Simulation summary

crystal; method; average volume per atom [Å³/atom]; lab value
monoclinic Ga2S3; WC; 22; volume = 21.34 Å³/atom (294 K, diffraction)